formula  space group  case  lab value  theory  remark  result
Cs₂TlInCl₆  R3m, no. 160  superlattice with 2/2 periodicity  -  PBEsol  -  calculated energy gap 0.52 eV
lanthanum yttrium oxide  P3m1, no. 156  superlattice with 1/1 periodicity  -  PBEsol  -  mean electronic dielectric constant ε_∞ 4.664
In₂AlGaAs₄  Pm, no. 6  superlattice with 3/3 periodicity  -  PBEsol  -  mean bond length at the Ga site for 4-fold coordination 2.466 Å; mean bond length at the Al site for 4-fold coordination 2.464 Å
silicon  -  atomically thin sheet  -  HSE06  -  calculated energy gap 0.00 eV
Be₄CuCd  F4̄3m, no. 216  -  -  PBEsol  doubtful: it includes the strain energy of another functional's geometry  formation energy 0.04 eV/atom
Sb2Se2Te  -  sheet, two layers, turned 180°, Se over Te  -  PBE+D3  doubtful  E_vac − E_VBM 4.29 eV
SrMg₂N₂  P3̄m1, no. 164  -  a = 3.622, c = 6.359 Å  PBE  -  a 3.639 Å; c-axis length 6.392 Å; mass per unit volume 3.720 g/cc; average nearest-neighbor distance 2.293 Å; mean bond length at the Mg site for 4-fold coordination 2.196 Å
lead chloride  P4₂/mnm, no. 136  -  PbCl2 (Pnma): volume 25.91 Å³/atom (diffraction)  PET-OMAD-S (machine-learned potential)  -  volume per atom 32.8 Å³ per atom
Pb₄GeCSn₂  P4̄m2, no. 115  superlattice with 1/1 periodicity  -  revTPSS  -  formation energy 0.71 eV/atom
CuAu-ordered GaAs₀.₅Sb₀.₅  P4̄m2, no. 115  -  -  PET-OMat-S+D3(BJ) (machine-learned potential)  -  formation energy -0.16 eV/atom
LaYRh2As2  Imm2  1 + 1 superlattice  -  vdW-DF2  -  density of states N(E) averaged over approximately E_F ± 0.4 eV 0.577 states/eV per atom
NaLiMgGeO₄  Cm, no. 8  superlattice with 1/1 periodicity  -  SevenNet-0 (machine-learned potential)  -  volume per atom 10.1 Å³ per atom
WSiC2  P63mc  -  -  PET-MAD-S 1.6 (machine-learned potential)  -  volume per atom 11.4 Å³ per atom
Fe₂PtPd  Pmmm, no. 47  -  -  PBEsol  -  calculated energy gap 0.00 eV
zirconium monochloride  -  atomically thin sheet, 2L, parallel orientation, Cl eclipsing Cl  -  LDA  -  vacuum work function 4.07 eV
Heusler LiAg₂Sn  -  -  -  PET-OMat-S (machine-learned potential)  -  formation energy -0.24 eV/atom
NbMoNi₆  P2₁/m, no. 11  superlattice with 2/2 periodicity  -  PW91  -  volume per atom 12.1 Å³ per atom
wurtzite GaAs  P63mc  -  -  PBEsol  -  C44 33.21 GPa
Ag₂InSn  P2/m, no. 10  superlattice with 1/1 periodicity  -  PBEsol  -  calculated energy gap 0.00 eV
hcp nickel  P6₃/mmc, no. 194  -  a = 2.49 Å (α, hcp); Ni (Fm-3m): density 8.91 g/cm³ (300 K, bulk)  PBE  -  a 2.481 Å; c-axis length 4.089 Å; mass per unit volume 8.943 g/cc; average nearest-neighbor distance 2.481 Å; mean bond length at the Ni site for 12-fold coordination 2.489 Å
ScGaInN₃  Pc, no. 7  superlattice with 2/2 periodicity  -  SevenNet-l3i5+D3(BJ) (machine-learned potential)  -  formation energy -0.74 eV/atom
HfTiSe₂TeS  P3m1, no. 156  superlattice with 2/2 periodicity  -  r²SCAN+D3(BJ)  doubtful  density of states N(E) averaged over approximately E_F ± 0.4 eV 0.215 states/eV per atom
Ge₄S₂TeSe  Pm, no. 6  superlattice with 2/2 periodicity  -  PBEsol  doubtful: the gap is so narrow that the bands may be inverted  electron band mass 0.16 m_0
calcium chloride  -  atomically thin sheet, parallel-stacked bilayer with Cl directly above non-interfacial Cl  -  PBE+D3(BJ)  -  a 4.073 Å; average nearest-neighbor distance 2.742 Å; thickness d from the bottommost to the topmost atom 8.595 Å; spacing d between monolayer centers in the bilayer 5.767 Å